First-principles data

We ran DFT (LDA) on the (11-20) facet of SnSi₂Ge₃ (space group P3m1, #156) (6.2 Å thick hydrogen-passivated film) and found that its electron affinity is 3.30 eV.
We ran DFT-PBEsol on the (100) facet of RuCoNi intermetallic (space group P2₁/m, #11) (t_film = 8.7 Å) and found that its net moment is 0.71 μB per atom.
When a 2D sheet of 2H-TaS₂ (1L) is calculated with PBE+D3(BJ), the work function is 5.91 eV. In the lab, TaS2 (P63/mmc) shows a work function of 5.6 eV.
When the neutral arsenic vacancy (site 1 of 4) in Ga₅PAs₄ (space group Cm, #8) (30-atom cell, μ_i = μ_i(pure element)) is calculated with PET-OMat-S+D3(BJ) (machine-learned potential), the defect formation energy is 2.93 eV.
When the (010) facet of magnesium zinc oxide (MgZn₃O₄) (space group Amm2, #38) (t_film = 4.0 Å) is calculated with PBE+D3(BJ), the calculated band gap is 0.00 eV. Experimentally, MgZn3O4 (alloy, P63mc) has a band gap of 3.83 eV (film, optical absorption).
When the neutral arsenic vacancy in InGa₂P₂As (space group Cm, #8) (36-atom cell, μ_i = μ_i(pure element)) is calculated with DFT-PBEsol, the defect formation energy is 3.09 eV.
We ran DFT-PBE on the (11-20) facet of sodium yttrium oxide (NaYO₂) (space group R-3m, #166) (t_film = 5.1 Å) and found that its electron affinity is 1.95 eV.
We ran PBE+D3(BJ) on a 2D sheet of MoReS₂Se₂ (space group Cm, #8) (1L) and found that its cleavage energy is 0.59 J/m².
We ran DFT (LDA) on the (100) facet of InBAlAs₃ (space group Imm2, #44) (t_film = 3.8 Å) and found that its ionization potential is 4.67 eV.
When titanium molybdenum nitride (TiMoN₂) (space group P3m1, #156) is calculated with DFT (LDA), the density of states within about 0.4 eV of the Fermi level is 0.503 states/eV per atom.
When Ta₂W₂Se₅Te₃ (space group P3m1, #156) is calculated with PBE+D3(BJ) (remark: doubtful), the density of states within about 0.4 eV of the Fermi level is 0.438 states/eV per atom.
When InGaS2 (space group P63mc) is calculated with PBE+D3(BJ), the energy of formation is -0.63 eV per atom.